Computed values

LaYRe2CSi2 in Cm by HSE12 -> theoretical electronic band gap 0.00 eV
Sr2SiPtO6 in I4/m, on the lattice of Sr2TiPtO6 by PBEsol (remark: doubtful: the gap is so narrow that the bands may be crossed or inverted) -> theoretical electronic band gap 0.13 eV
U3O8 in P-31m, #162 by HSE12s (remark: doubtful) -> theoretical electronic band gap 0.00 eV [experimental value: U3O8 (Amm2): band gap 1.89 eV (film, UV-vis spectroscopy)]
MoWSi4 in P4/nmm, +2% biaxial strain in the (001) plane by AM05 -> theoretical electronic band gap 0.00 eV
CO2 in P42/mnm, #136, 4 GPa by DD-r²SCANH -> theoretical electronic band gap 11.45 eV
Cu3In2 in P-3m1, #164, same cell size and shape as Ni3In2 by PBEsol -> theoretical electronic band gap 0.00 eV
Al8N4AsP3 in Cm, #8, ε_[010] = +1.5%, uniaxial by HSE06 -> theoretical electronic band gap 0.83 eV
chalcopyrite LiAlTe2, same cell size and shape as LiGaTe2 by rSCAN -> theoretical electronic band gap 2.74 eV
Ag7Cd in Fm-3m, on the lattice of Ag7In by WC -> theoretical electronic band gap 0.00 eV
SrPbGeSe4 in Ama2, #40 by r²SCAN+rVV10 -> theoretical electronic band gap 1.76 eV
BaOsF6 in R-3m, #166 by HSE06 -> theoretical electronic band gap 2.18 eV
Pb3Mg3SSe5 in P3m1, #156 by vdW-DF2 -> theoretical electronic band gap 0.75 eV
WHfTe4 in Cm, #8, same cell size and shape as WVTe4 by LDA -> theoretical electronic band gap 0.00 eV
Fr2CuCl5 in P4/mmm, #123 by N12-SX -> theoretical electronic band gap 0.00 eV
GdCuSTe in R-3m, #166, ε_[0001] = -0.5%, uniaxial by HSE06 -> theoretical electronic band gap 1.70 eV
In3Al2PSb4 in C2, #5, (001) biaxial strain, ε = +1.5% by evGW@r²SCAN -> theoretical electronic band gap 1.08 eV
KLa2NbO6 in C2/m by HSE06 -> theoretical electronic band gap 5.29 eV
Cd2Ga2Sn3 in P1, #1 by HSE12 -> theoretical electronic band gap 0.00 eV
Y3CoAg2 in P4/mmm, #123 by r²SCAN+SOC -> theoretical electronic band gap 0.00 eV
CaZn in Cmcm, +3.6% shear strain between [100] and [010] by LDA -> theoretical electronic band gap 0.00 eV
Na2CN2 in C2/m by GLLB-SC -> theoretical electronic band gap 6.12 eV
monoclinic NbTe2, ε_[010] = +0.75%, uniaxial by r2SCAN -> theoretical electronic band gap 0.00 eV [experimental value: unstrained NbTe2 (C2/m): band gap 0 eV (a metal, no gap)]
CuGe in Immm, #71 by HSE06 -> theoretical electronic band gap 0.00 eV
Sc4Ag2HgAl in R-3m, #166, same cell size and shape as Sc4Ag2ZnAl by HSE06 -> theoretical electronic band gap 0.00 eV